fcc metallic silver by DFT (r2SCAN) => density of states within about 0.2 eV of the Fermi energy 0.258 states/eV per atom, mean Fermi velocity ⟨v_F⟩ 14.72 10⁵ m/s
BST 50/50 (BaSrTi2O6) (Pm), (001)-plane biaxial strain: +2.4%, cell clamped out of plane by DFT (PBE) => CBM effective mass 0.96 m₀
ScBi2FeO6 (R3), +6.75% shear strain between [11-20] and [0001] by PBEsol0 (remark: not the ground state) => calculated band-gap energy 4.2 eV
Y2InGaS6 (P-6m2) by DFT-LDA (remark: doubtful: the gap is so narrow that the bands may be inverted) => directional harmonic mean hole mass ⟨1/m_h*⟩⁻¹ 0.582 m₀
PdC6 (P6/mmm) by DFT-LDA => cell volume per atom 9 Å³ per atom
B2 ZnEr by DFT (PBE) (remark: not the ground state) => density of states within about 0.2 eV of the Fermi energy 7.935 states/eV per atom, mean Fermi velocity ⟨v_F⟩ 0.472 10⁵ m/s, electron spin polarization in an energy window around E_F -92.32 %, largest local spin magnetic moment μ_spin 2.411 μ_B
AlGaIn2S6 (R3) by MACE-MPA-0 (machine-learned potential) => Hill shear modulus 16.91 GPa, VRH-averaged elastic modulus E 47.01 GPa, C11 118.7 GPa, C12 71.29 GPa, C13 39.34 GPa, C33 111.5 GPa
In2Ag3Ni3 (Pm) by PET-OMat-S (machine-learned potential) (remark: without LO-TO splitting) => highest phonon wavenumber at q = 0 (without LO–TO splitting) 200 cm-1
TiSnPb2O6 (I4/m) by DFT (r2SCAN) (remark: doubtful) => directional harmonic mean hole mass ⟨1/m_h*⟩⁻¹ 0.702 m₀
Ag5NiSn2 (Pm), +1% biaxial strain in the (100) plane by SevenNet-0 (machine-learned potential) => strain energy per atom 0.560 meV atom⁻¹, average in-plane stress (tensile positive) 0.470 GPa
CsCl-type nickel monoaluminide by DFT (PBE) => C13 138.9 GPa, C33 203.0 GPa, C44 117.9 GPa [measured: C44 = 116.8 GPa (single crystal)]
RuCo2Si6 (Immm), at 7.5 GPa by DFT (PBEsol) => cell volume per atom 13 Å³ per atom
Ag2AlInTe4 (I-4) by DFT (PBE) => enthalpy of formation -0.3 eV atom⁻¹
B2 TiPt (Pm-3m) by DFT (PBE) => mass density 12.55 g cm⁻³, average distance from each atom to its closest neighbor 2.753 Å, a 3.179 Å, average distance from the Pt site to its 8 nearest neighbors 2.753 Å [measured: a = 3.192 Å (diffraction)]
corundum-type dirhodium trioxide, (10-10)-plane biaxial strain: +1.5%, cell clamped out of plane by DFT (PBE) => directional harmonic mean hole mass ⟨1/m_h*⟩⁻¹ 2.302 m₀, strain energy per atom 6.872 meV atom⁻¹, average in-plane stress (tensile positive) 6.816 GPa
Al5Cu2NiRh2 (C2/m) by LAK (remark: doubtful: it includes the strain energy of another functional's geometry) => enthalpy of formation -0.5 eV atom⁻¹
cubic perovskite lanthanum aluminium oxide, +1.5% uniaxial deformation along [111] by HSE06@PBE => calculated band-gap energy 5.1 eV [measured: unstrained LaAlO3 (R-3c): band gap = 5.6 eV (single crystal, optical measurement)]
NiMg2Si2O7 (P-421m) by PBE+U => largest local spin magnetic moment μ_spin 1.800 μ_B
GeSi3O8 (C2), -1.6% uniaxial deformation along [100] by DFT (PBEsol) => CBM effective mass 0.60 m₀
stannite ZnCu2SiTe4 by DFT (PBEsol) => mass density 5.806 g cm⁻³, average distance from each atom to its closest neighbor 2.553 Å, a 5.949 Å, c 11.81 Å, average distance from the Zn site to its 4 nearest neighbors 2.655 Å [measured: density = 5.77 g/cm³ (stannite, 300 K, X-ray), a = 5.961, c = 11.789 Å (tetragonal)]
Zr2LaKO6 (P4/mmm) by PBEsol+U (remark: doubtful) => directional harmonic mean hole mass ⟨1/m_h*⟩⁻¹ 1.582 m₀
AlIn2P2Sb (Imm2) by hybrid DFT (HSE06) => calculated min. direct gap 0.955 eV
NiVSi4 (R-3m) by PET-OMat-S (machine-learned potential) => C44 94.88 GPa
carbon (C), two-dimensional structure, biaxial strain ε_∥ = -0.8% by LCBOP (force field) (remark: without LO-TO splitting) => highest phonon wavenumber at q = 0 (without LO–TO splitting) 1591 cm-1
Al3AsSb2 (I-4m2) by r2SCAN+D3(BJ) => enthalpy of formation -0.3 eV atom⁻¹
spinel tritin tetranitride by PET-OMAD-S (machine-learned potential) => enthalpy of formation 0.0 eV atom⁻¹
Ti2SiGe3 (C2), -0.5% uniaxial deformation along [001] by PET-MAD-S 1.6 (machine-learned potential) => cell volume per atom 15 Å³ per atom
GaCu3Ag3Sb (R3m) by DFT-LDA => density of states within about 0.2 eV of the Fermi energy 0.262 states/eV per atom
Si7C6Ge (R3m), at 1 GPa by rev-vdW-DF2 => cell volume per atom 12 Å³ per atom
NiPdCoFe3 (Amm2) by DFT (r2SCAN) => magnetic moment 1.9 μB/atom
Sn4S7Se (P3m1) by SevenNet-l3i5+D3(BJ) (machine-learned potential) => Hill shear modulus 17.63 GPa, VRH-averaged elastic modulus E 44.85 GPa, C11 108.7 GPa, C12 39.92 GPa, C13 11.13 GPa, C33 28.08 GPa
Ag2K2SeTe (P4mm) by DFT (PBEsol) => enthalpy of formation -0.6 eV atom⁻¹